DFT results

With r2SCAN, we obtain for CaB$_2$C$_2$ (#140) a computed band gap of 0.67 eV.
With GW (G0W0@r²SCAN), we obtain for RbGaSe$_2$ (rubidium gallium selenide) (#15) (start: r²SCAN) a computed band gap of 4.11 eV.
Calculations on beta-K2SO4-type Cs$_2$SeO$_4$ with r2SCAN yield a computed band gap of 4.91 eV.
With DD-r²SCANH with spin-orbit coupling, we obtain for Ba(SeH)$_2$ (#2) a computed band gap of 5.10 eV.
Calculations on SrI$_2$ (strontium iodide) (#62) with HSE06 yield a computed band gap of 4.86 eV.
With G0W0 with spin-orbit coupling, we obtain for LiSr$_2$ReN$_4$ (lithium strontium rhenium nitride) (#11) a computed band gap of 3.33 eV.
Calculations on TlP (P3121) with r2SCAN yield a computed band gap of 0.00 eV.
With GW (G0W0@r²SCAN), we obtain for NaAuF2 (R-3m) (start: r²SCAN) a computed band gap of 3.55 eV.
Calculations on Li2RuO3 (P21/m) (no spin) with r2SCAN yield a computed band gap of 0.00 eV. Experiment gives Li2RuO3 (monoclinic dimerized honeycomb (valence bond crystal), P21/m) a band gap of 0.11 eV (single crystal, 300 K, infrared reflectance with Tauc-Lorentz fit).
With HSE06, we obtain for ZrBrCl (P-6m2) a computed band gap of 1.03 eV.
Calculations on ZnSiAs$_2$ (#33) with HSE06 yield a computed band gap of 1.71 eV. As measured, ZnSiAs2 (chalcopyrite, I-42d) has a band gap of 1.7 eV (300 K, direct).
With HSE06, we obtain for KMgHF$_2$ (#164) a computed band gap of 6.22 eV.
Calculations on CuAlSi$_2$P$_4$ (#82) with HSE06 yield a computed band gap of 1.66 eV.
Calculations on Mg(IO$_3$)$_2$ (#4) with G0W0 with spin-orbit coupling yield a computed band gap of 5.96 eV.
Calculations on NaAuTe (sodium gold telluride) (#62) with HSE06 with spin-orbit coupling yield a computed band gap of 1.90 eV.
Calculations on Sc$_2$(CN$_2$)$_3$ (#12) with HSE06 yield a computed band gap of 4.00 eV.